Simulation summary

| Formula | Symmetry | System | Method | Remark | Result | measured |
|---|---|---|---|---|---|---|
| ZnMgC | #156 | 3/3 superlattice | PBEsol | - | mean atomic volume 12 A^3/atom | - |
| CuHg2BSe4 | I-4 | - | r2SCAN+D3(BJ) | doubtful: it includes the strain energy of another functional's geometry | ΔHf -0.2 eV per atom | - |
| CuZrSiP | #129 | - | r2SCAN | - | a 3.578 angstrom; c 9.510 angstrom; density 5.833 g/cc; mean nearest-neighbor separation 2.513 angstrom; mean Si–neighbor distance (8 nearest neighbors) 2.672 angstrom | a = 3.566, c = 9.421 Å (powder X-ray diffraction) |
| Al4PdNiMn2 | #47 | 2/2 superlattice | PBEsol | - | mean Ni–neighbor distance (12 nearest neighbors) 2.606 angstrom | - |